We ran r²SCAN+U on ordered K<sub>0.25</sub>Li<sub>0.75</sub>F (P4mm) (spin-restricted) and found that its ΔH<sub>f</sub> is -3.0 eV per atom.

When Li<sub>4</sub>SnSb<sub>3</sub> (P4/mmm) is calculated with r²SCAN+rVV10, the ΔH<sub>f</sub> is -0.4 eV per atom.

We ran DFT-r2SCAN on Zn2TiO4 (I212121) and found that its ΔH<sub>f</sub> is -2.3 eV per atom. As measured, Zn2TiO4 (spinel, Fd-3m) has a formation enthalpy of -1652.1 kJ/mol (298.15 K).

When magnesium orthogermanate (Imma) is calculated with DFT-r2SCAN, the ΔH<sub>f</sub> is -2.5 eV per atom.

When Li<sub>3</sub>In (Fm-3m) is calculated with DFT-r2SCAN, the ΔH<sub>f</sub> is -0.3 eV per atom.

We ran r²SCAN+rVV10 on TlPb<sub>2</sub>Te<sub>2</sub>Br (I4/mmm) and found that its ΔH<sub>f</sub> is -0.6 eV per atom.

When Ge<sub>2</sub>P<sub>2</sub>S<sub>6</sub> (P3) is calculated with r²SCAN+D4, the ΔH<sub>f</sub> is -0.2 eV per atom.

We ran DFT-r2SCAN on lithium chloride (P6<sub>3</sub>/mmc) and found that its ΔH<sub>f</sub> is -2.1 eV per atom. Measurements on LiCl (Fm-3m) find a formation enthalpy of -409 kJ/mol (298 K, thermochemical tables).

We ran DFT-r2SCAN on LiLuSi (P-62m) and found that its ΔH<sub>f</sub> is -0.6 eV per atom.

We ran r²SCAN+rVV10 on KLiS (P4/nmm) and found that its ΔH<sub>f</sub> is -1.4 eV per atom.

We ran r²SCAN+rVV10 on Lu<sub>2</sub>CI<sub>2</sub> (P-3m1) and found that its ΔH<sub>f</sub> is -1.2 eV per atom.

When Ge<sub>5</sub>Te<sub>4</sub>I<sub>2</sub> (Cm) is calculated with vdW-DF-cx, the ΔH<sub>f</sub> is -0.2 eV per atom.

When SbAsI<sub>3</sub>Br<sub>3</sub> (R3) is calculated with r²SCAN+rVV10, the ΔH<sub>f</sub> is -0.4 eV per atom.

When V<sub>5</sub>S<sub>4</sub> (I4/m) is calculated with DFT-r2SCAN, the ΔH<sub>f</sub> is -1.0 eV per atom.

When Lu<sub>3</sub>Ru<sub>2</sub>Ge<sub>3</sub> (Cmcm) is calculated with DFT-r2SCAN, the ΔH<sub>f</sub> is -0.8 eV per atom.

We ran r²SCAN+rVV10 on Sn<sub>4</sub>O(PO<sub>4</sub>)<sub>2</sub> (I-42d) and found that its ΔH<sub>f</sub> is -1.9 eV per atom.

We ran DFT-r2SCAN on magnesium tetrahydridoborate (P4<sub>2</sub>nm) and found that its ΔH<sub>f</sub> is -0.2 eV per atom.

We ran r²SCAN+D4 on NbSCl (R3m) and found that its ΔH<sub>f</sub> is -1.5 eV per atom.

We ran DFT-HSE06 on Cs<sub>3</sub>IO<sub>5</sub> (Cmcm) and found that its ΔH<sub>f</sub> is -1.1 eV per atom.

When CdAlBr<sub>4</sub> (P-3) is calculated with r²SCAN+rVV10, the ΔH<sub>f</sub> is -1.1 eV per atom.

When InGaS<sub>3</sub> (Ama2) is calculated with r²SCAN+rVV10, the ΔH<sub>f</sub> is -0.8 eV per atom.

We ran DFT-PBEsol on BaPt<sub>3</sub>P (I4mm) and found that its ΔH<sub>f</sub> is -0.7 eV per atom.

We ran DFT-PBEsol on ThCo<sub>2</sub>Be<sub>2</sub> (I4/mmm) and found that its ΔH<sub>f</sub> is -0.3 eV per atom.

When indium trifluoride (Imma) is calculated with DFT-r2SCAN, the ΔH<sub>f</sub> is -2.8 eV per atom. Experimentally, InF3 (R-3c) has a formation enthalpy of -1189 kJ/mol.